Crystal	Space group	System	Theory	Remark	Result	experiment
WHfO5	C2	under biaxial strain of +2.4% in the (100) plane	HSE06@PBE	-	calculated band gap 4.1 eV	-
SnMgO2	Imma	-2.4% strain applied along the [010] axis	LAK	-	mean electron effective mass 0.98 m_e	-
ordered ZnSe0.5S0.25Te0.25	Pm	biaxially strained by +1.5% in the (010) plane, cell otherwise fixed	rSCAN	-	calculated band gap 1.1 eV	-
ScInAsCl	R3m	at the lattice parameters of InGaAsCl	optB88-vdW	-	calculated band gap 0.7 eV	-
PtCrTi2	Fm-3m	at the lattice parameters of Ti2MoPt	PBEsol	-	largest spin moment on one atom 0.000 μB; Poisson's ratio (Hill average) 0.324; longitudinal speed of sound in a polycrystal 5.068 km/s; transverse speed of sound in a polycrystal 2.587 km/s; elastic Debye temperature 349.9 K	-
PbZrBa2O6	P4/mmm	-	PBE	-	volume 16 Å³/atom	-
TmFeSn2	Immm	-	PBE	-	lattice constant a 4.426 Å; lattice constant b 9.473 Å; lattice constant c 16.74 Å	-
delafossite NiAgO2	R-3m	-2.4% strain applied along the [11-20] axis	WC	-	calculated band gap 0.0 eV	-
FeCuCl4	-	freestanding sheet, in-plane ε_xx = ε_yy = +0.5%	SevenNet-l3i5 (machine-learned potential)	-	energy relative to the unstrained cell 0.222 meV/atom; mean in-plane stress, positive in tension 0.189 N/m	-
ordered YIn0.5Ga0.5O3	P-6m2	under biaxial strain of +2% in the (0001) plane	PBEsol	-	volume 13 Å³/atom	-
wurtzite BN	-	-	PBE	-	volume 6 Å³/atom	BN (F-43m): volume 5.91 Å³/atom (diffraction)
Mo2ZrO8	-	freestanding sheet, uniaxial strain of +3.2% in the sheet plane, transverse to the shortest primitive vector	PBE+U	-	ionization energy 8.7 eV	-
Al2PdSi2	P-3m1	-	LDA	-	density of states within about 0.2 eV of the Fermi level 0.305 states/eV per atom	-
WNbO5	I4mm	-	PET-OMat-S (machine-learned potential)	-	volume 19 Å³/atom	-
GaBP2	P-4m2	-	SevenNet-0 (machine-learned potential)	-	bulk modulus 98 GPa	-
Cd2Y	P6/mmm	under biaxial strain of +3% in the (11-20) plane	PBE	-	lattice constant a 5.022 Å; lattice constant c 3.604 Å; density 6.778 g/cm³; mean distance to the nearest neighbour 3.015 Å; shortest distance from Y to its first shell of neighbours 3.353 Å; longest distance from Y to its first shell of neighbours 3.604 Å	-
chalcopyrite CuGaSe2	I-42d	-1.6% biaxial strain in the (001) plane	PBEsol	-	volume 21 Å³/atom	unstrained CuGaSe2 (I-42d): volume 21.76 Å³/atom (293 K, diffraction)
Zn13Sr	Fm-3c	under biaxial strain of -2% in the (001) plane	PBEsol	-	density 7.403 g/cm³; mean distance to the nearest neighbour 2.544 Å; shortest distance from Zn to its first shell of neighbours 2.466 Å; longest distance from Zn to its first shell of neighbours 2.935 Å; strain normal to the (001) plane 0.951 %	-
GeWO5	Pmma	+1% strain applied along the [100] axis	PBE	doubtful	density of states within about 0.4 eV of the Fermi level 0.174 states/eV per atom	-
hexagonal VBaSe3	-	under biaxial strain of -1% in the (0001) plane	PBEsol	-	net magnetic moment 0.2 μB/atom	-
Al3PAs2	Cm	-	PET-MAD-S 1.6+D3(BJ) (machine-learned potential)	-	volume 22 Å³/atom	-
FeMnMg2O6	P4/mmm	-	LDA	-	net magnetic moment 0.6 μB/atom	-
ordered Zr0.5Ti0.5Ge	Pmmn	-	PET-OMAD-S (machine-learned potential)	-	volume 17 Å³/atom	-
ordered Cd0.5Zn0.5S	P3m1	-	PET-OMAD-S (machine-learned potential)	-	lowest optical phonon at the zone centre (negative if imaginary) 53.86 cm⁻¹	-